DFT results

At the AM05 level, barium metaantimonate (space group P-31m) shows a V/N of 16.3 Å3/atom. In experiments on it, the volume is 15.59 Å³/atom (294 K, diffraction).
According to PET-OMAD-S (machine-learned potential), AuCu2In (space group P-3m1) has a Voigt–Reuss–Hill shear modulus of 24.13 GPa, a Hill Young's modulus E_H of 67.59 GPa, a stiffness matrix element C11 of 129.8 GPa, a stiffness matrix element C12 of 99.48 GPa, a stiffness matrix element C13 of 99.84 GPa and a stiffness matrix element C33 of 174.7 GPa.
At the DFT (PBEsol) level, calcite (calcium carbonate) (uniaxial ε_[0001] = +3%, ε_⊥ = 0) shows an average nearest-neighbor distance of 1.512 angstrom, a smallest first-neighbour distance of oxygen of 1.296 angstrom and a maximum first-shell bond length around oxygen of 1.296 angstrom.
At the DFT (r2SCAN) level, Sn2GeSi (space group P-4m2) (+1.2% biaxial strain parallel to (001)) shows a V/N of 28.3 Å3/atom.
According to DFT (PBEsol), CaMg2Bi2 (space group P-3m1) has a CBM effective mass of 0.04 m0.
According to GW (G₀W₀@PBEsol), B1 baria (at 6 GPa) has a computed electronic band gap of 2.93 eV. In experiments on BaO (NaCl structure, Fm-3m) at ambient pressure, the band gap is 3.98 eV (2 K, direct, at X).
According to GLLB-SC, chalcopyrite silver gallium disulfide (space group I-42d) has a CBM effective mass of 0.18 m0.
According to DFT (PBEsol), HfZrC2 (space group P4/mmm) (1 + 1 superlattice) has an electronic DOS in a window of about ±0.4 eV centered on the Fermi energy of 0.156 states/eV per atom, a free-carrier plasma energy averaged over all directions of 3.250 eV, a bare in-plane plasma frequency ω_p,ab of 3.251 eV, a c-axis unscreened plasma energy of 3.248 eV, a directionally averaged resistivity–mean free path product of 29.83 10⁻¹⁶ Ω m² and an in-plane ρλ product of 30.21 10⁻¹⁶ Ω m².
According to DFT (PBEsol), calcium carbodiimide (space group R-3m) has a Voigt–Reuss–Hill shear modulus of 19.28 GPa, a Hill Young's modulus E_H of 53.28 GPa, a stiffness matrix element C11 of 103.7 GPa, a stiffness matrix element C12 of 38.32 GPa and a stiffness matrix element C13 of 56.82 GPa.
According to DFT (PBEsol), CaGa2 (space group R-3m) has a ρ_0λ along c of 23.07 10⁻¹⁶ Ω m².
According to AM05, CsK2Bi (space group Fm-3m) has a V/N of 42.4 Å3/atom.
According to DFT (PBEsol), hexagonal molybdenum monophosphide (uniaxially strained by -1.5% along [11-20]) has a mean ε_trans of 0.377 %.
According to PET-OMat-S (machine-learned potential), 8H-carborundum (relaxed from P63mc polymorph 1) (remark: doubtful: the k-mesh, or the interpolation on it, may be too coarse) has a direction-averaged lattice contribution to the thermal conductivity at 300 K of 308.6 W/m·K, a κ_L along the c axis at 300 K of 220.2 W/m·K and an isotopically pure lattice thermal conductivity κ_pure at 300 K, averaged over x, y and z of 347.3 W/m·K. Experimentally, SiC (6H, P63mc) has a thermal conductivity of 273 W/(m K) (single crystal, along c, 300 K, semi-insulating). Experimentally, SiC (hexagonal (4H/6H)) has a thermal conductivity of 500 W/(m K).
According to DFT (LDA), NiWMoAl (space group F-43m) (on the lattice of TiWMoAl) has an electronic DOS in a window of about ±0.2 eV centered on the Fermi energy of 0.874 states/eV per atom, an average electron speed at the Fermi level of 2.978 10⁵ m/s and a maximum local spin moment of 0.001 Bohr magnetons.
According to DFT (r2SCAN), TaW3 (space group Cmmm) has a V/N of 16.3 Å3/atom.
According to AM05, alpha-hafnium metal has a V/N of 21.5 Å3/atom. In experiments on it, the volume is 22.38 Å³/atom (diffraction).